Computed values

Within DFT (r2SCAN), AlScIn2N4 in I-4m2 is found to have an electron band mass of 0.18 mₑ.
Within DFT (r2SCAN), antiperovskite K3OI (at p = 4 GPa) is found to have an atomic volume of 26.0 Å³ per atom. Experimentally, K3OI (Pm-3m) at ambient pressure has a volume of 29.49 Å³/atom (diffraction).
Within AM05, rock-salt ScS in Fm-3m is found to have an atomic volume of 17.0 Å³ per atom. As measured, it has a volume of 17.23 Å³/atom (diffraction).
antifluorite Mg2Si was studied in DFT-PBE, where its calculated band gap equals 0.22 eV. When it is measured, the band gap is 0.77 eV (cubic).
Within DFT-PBE, Ti2AgAl in I4/mmm (on the lattice of Ti2CuAl) is found to have a magnetic moment of 0.00 μB per atom.
CdHg3Te4 in P-43m was studied in DFT-PBEsol, where its ρ equals 7.363 g/cm^3, its mean nearest-neighbour distance equals 2.818 angstrom, its lattice parameter a equals 6.512 angstrom, its avg. distance from Cd to its 4 NNs equals 2.815 angstrom and its avg. distance from Hg to its 4 NNs equals 2.821 angstrom.
Within HSE06@PBE, zinc-blende CdTe in F-43m (+1.5% biaxial strain in the (001) plane) is found to have a calculated E_g^dir of 1.318 eV. When unstrained CdTe (sphalerite, F-43m) is measured, the band gap is 1.5 eV (at Γ).
Within B3LYP, hexagonal diamond Si in P63/mmc (+3% equibiaxial strain in (10-10), other strain components zero) is found to have a calculated E_g^dir of 2.146 eV. As measured, unstrained Si (phase not stated) has a smallest direct gap of 3.4 eV (4.2 K, at Γ point).
Within DFT-PBEsol, TiAgCu2 in I-4m2 (on the lattice of TiAgAl2) is found to have an electronic DOS in a window of about ±0.2 eV centered on the Fermi energy of 0.941 states/eV per atom, a mean Fermi velocity ⟨v_F⟩ of 2.403 10⁵ m/s, a spin polarisation near the Fermi level of 25.19 %, a largest atomic spin magnetic moment of 0.468 Bohr magnetons, a Drude plasma energy ħω_p averaged over directions of 3.471 eV and an in-plane Drude plasma frequency of 4.041 eV.
B4AsN3 in P-43m was studied in PET-OMAD-S (machine-learned potential), where its longitudinal wave velocity of the polycrystalline aggregate equals 11.17 km s⁻¹, its transverse sound velocity v_t of the polycrystalline aggregate equals 6.911 km s⁻¹ and its Debye temperature Θ_D from the average sound velocity equals 1149 K.
Cu2AgSn in P-6m2 was studied in DFT (r2SCAN), where its calculated band gap equals 0.00 eV.
Within DFT-PBEsol, GaBPSb in P3m1 (-4.5% uniaxial deformation along [0001]) (remark: doubtful) is found to have a σ (uniaxial, tension positive) of -11.51 GPa.